First-principles data

Hg2PBr in P3m1 by DFT-PBEsol -> density of states within about 0.2 eV of the Fermi level 0.286 states/eV per atom, mean Fermi velocity 6.204 10⁵ m/s
MoRb2PAs in Immm by DFT-PBEsol -> density 4.367 g/cm³, mean distance to the nearest neighbour 2.759 Å, lattice constant a 4.720 Å, lattice constant b 4.892 Å, lattice constant c 12.28 Å, mean distance from the Mo site to its 4 nearest neighbours 2.403 Å
ScAlP2 in P3m1 by DFT-PBE -> volume 24 Å³/atom
Zr2HfGeO8 in Amm2 by PBE0@PBE -> calculated smallest direct gap 5.007 eV
SnGe3Se4 in Pm by GW (G0W0@PBE) -> calculated band gap 0.8 eV
Mg2Na2CS in P4mm by DFT (LDA) -> volume 18 Å³/atom
InGaSb2 in P3m1 by SevenNet-0 (machine-learned potential) -> shear modulus (Hill average) 12.72 GPa, Young's modulus (Hill average) 34.16 GPa, elastic constant C11 52.29 GPa, elastic constant C12 28.81 GPa, elastic constant C13 26.24 GPa, elastic constant C33 59.18 GPa
AlGaNAs in P3m1, in the unit cell of GaAlNP by DFT-PBEsol -> density of states within about 0.2 eV of the Fermi level 0.136 states/eV per atom
β-germanium telluride by DFT-HSE06 (remark: doubtful: the step to a band edge, which was taken from another method's bands, may not hold here) -> calculated smallest direct gap 0.526 eV
Pb2ZrRuO6 in I4mm by DFT-PBEsol -> volume 13 Å³/atom
Mo2WSi6 in C222, under biaxial strain of -0.75% in the (010) plane by DFT-PBEsol -> calculated band gap 0.0 eV
Ni2PtFe in R-3m by DFT-PBE -> density of states within about 0.2 eV of the Fermi level 1.031 states/eV per atom, mean Fermi velocity 3.313 10⁵ m/s, spin polarisation near the Fermi level -63.82 %, largest spin moment on one atom 2.712 μB
thallium arsenic selenide in R3m by GW (G0W0@PBE) -> calculated smallest direct gap 1.237 eV [lab value: band gap 1.3 eV]
MoZrSe4 in P-6m2, +2% biaxial strain in the (0001) plane, other dimensions held by GFN1-xTB (tight binding) (remark: doubtful: it relaxed to a cell whose proportions differ from the given one's by over 8%) -> energy relative to the unstrained cell 8.245 meV/atom, mean in-plane stress, positive in tension 2.883 GPa
cubic perovskite SRO, at p = 2.5 GPa by DFT-PBE -> density of states within about 0.2 eV of the Fermi level 0.530 states/eV per atom, spin polarisation near the Fermi level 3.57 %, largest spin moment on one atom 0.931 μB [lab value: SrRuO3 (Pnma): ordered moment 1.4 μB (for Ru, at a low temperature, by neutron diffraction, on a powder)]
TaNbP2 in P-6m2 by DFT-r2SCAN (remark: doubtful) -> density of states within about 0.2 eV of the Fermi level 0.154 states/eV per atom